Computed values

Within DFT-PBEsol, a Pb atom occupying a Ge lattice site in Ta2Hf3Ge3 (space group P6_3/mcm, no. 193) (1 in 12) is found to have a density of states within about 0.4 eV of the Fermi energy of 0.543 states/eV per atom.

A Ni atom occupying a Pd lattice site (site 1 of 3) in AlGa3Pd4La2 (space group C222, no. 21) (1 in 12) was studied in DFT (r2SCAN), where its density of states within about 0.4 eV of the Fermi energy equals 0.630 states/eV per atom.

Within hybrid DFT (HSE06), an As atom occupying a Mn lattice site in Co2MnGe (space group Fm-3m, no. 225) (25% As) is found to have a density of states within about 0.4 eV of the Fermi energy of 0.319 states/eV per atom, a spin polarisation near the Fermi level of -6.91 %, a total magnetic moment per cell of 19.56 μB and a largest local magnetic moment (spin contribution) of 3.821 μB.

Within DFT (r2SCAN), a Cd atom occupying an In lattice site (next to 12 In) in ordered In0.875Al0.125 (space group Fm-3m, no. 225) (1 in 28) (remark: doubtful) is found to have a density of states within about 0.4 eV of the Fermi energy of 0.534 states/eV per atom.

Within r2SCAN-L, SnZrMoHfSe8 (space group P-1, no. 2) is found to have a density of states within about 0.4 eV of the Fermi energy of 0.447 states/eV per atom.

Within r2SCAN+D3(BJ), an As atom occupying a Se lattice site (site 3 of 4) in TiHf3Se4Te4 (space group P3m1, no. 156) (1 in 12) is found to have a density of states within about 0.4 eV of the Fermi energy of 0.267 states/eV per atom.

Within BEEF-vdW, the neutral Hf vacancy (next to 6 N) in AlHf3CN (space group P-3m1, no. 164) (48-atom cell) is found to have a density of states within about 0.4 eV of the Fermi energy of 0.325 states/eV per atom.

Within optB86b-vdW, Zr3HfSe6Te2 (space group P3m1, no. 156) is found to have a density of states within about 0.4 eV of the Fermi energy of 0.206 states/eV per atom.

Within HSEsol, CuNi2Fe3 (space group C2, no. 5) is found to have a density of states within about 0.4 eV of the Fermi energy of 0.339 states/eV per atom, a spin polarisation near the Fermi level of -38.24 % and a largest local magnetic moment (spin contribution) of 3.251 μB.

Within r2SCAN+SOC, a Si atom occupying a Ge lattice site (8-fold site) in Zn4CaGe3 (space group P4/mmm, no. 123) (1 in 12) is found to have a density of states within about 0.4 eV of the Fermi energy of 0.173 states/eV per atom.

The neutral Hf vacancy (14-fold site) in CoHf3 (space group Cmcm, no. 63) (24-atom cell) was studied in SOGGA, where its density of states within about 0.4 eV of the Fermi energy equals 1.169 states/eV per atom.

Within optB88-vdW, an Au atom occupying a Cu lattice site in CuCoIrSi (space group F-43m, no. 216) (1 in 8) is found to have a density of states within about 0.4 eV of the Fermi energy of 0.699 states/eV per atom.

Within BEEF-vdW, a Zn atom occupying a Ni lattice site in NiCa4 (space group R-3m, no. 166) (1 in 7) is found to have a density of states within about 0.4 eV of the Fermi energy of 0.801 states/eV per atom.

Hf2Co3Si4 (space group P21/c) was studied in hybrid DFT (HSE06), where its density of states within about 0.4 eV of the Fermi energy equals 0.291 states/eV per atom.

Within hybrid DFT (HSE06), Cu4La2GeSbP2 (space group I2_12_12_1, no. 24) is found to have a density of states within about 0.4 eV of the Fermi energy of 0.131 states/eV per atom and an energy of mixing ΔE_mix (reference states: La2Cu4GeSb3 and La2Cu4GeP3, both in space group P-4m2) of 7.668 meV/atom.

Within DFT-PBEsol, TiHf4C2N3 (space group Immm, no. 71) is found to have a density of states within about 0.4 eV of the Fermi energy of 0.309 states/eV per atom.

AlRh3Ca2 (space group R-3m, no. 166) was studied in AM05, where its density of states within about 0.4 eV of the Fermi energy equals 0.690 states/eV per atom.

AuPt (space group P4/nmm, no. 129) was studied in DFT (r2SCAN), where its density of states within about 0.4 eV of the Fermi energy equals 0.805 states/eV per atom.

Within DFT-PBEsol, Ba2Pt2Ga3Pb (space group P1) is found to have a density of states within about 0.4 eV of the Fermi energy of 0.525 states/eV per atom.

Within MS0, a neutral N interstitial in Y3TiGa12 (space group P4/mmm) (32-atom cell) is found to have a density of states within about 0.4 eV of the Fermi energy of 0.392 states/eV per atom.

Within DFT (r2SCAN), the neutral Zr vacancy (17-fold site) in Pb3Zr5P (space group P6_3/mcm, no. 193) (36-atom cell) is found to have a density of states within about 0.4 eV of the Fermi energy of 0.548 states/eV per atom.

magnesiocoulsonite (V2MgO4) was studied in DFT (r2SCAN) (remark: not the ground state), where its density of states within about 0.4 eV of the Fermi energy equals 0.513 states/eV per atom, its spin polarisation near the Fermi level equals 99.54 % and its largest local magnetic moment (spin contribution) equals 1.647 μB. Experiment gives it an ordered moment of 0.47 μB (for V, the component along c, at a low temperature, by neutron diffraction, on a single crystal).

TiCoScSi2 (space group C2/m, no. 12) was studied in AM05, where its density of states within about 0.4 eV of the Fermi energy equals 0.671 states/eV per atom.

Within MVS, neutral interstitial H in Al3GaPt4La2 (space group P-4m2, no. 115) (40-atom cell) is found to have a density of states within about 0.4 eV of the Fermi energy of 0.638 states/eV per atom.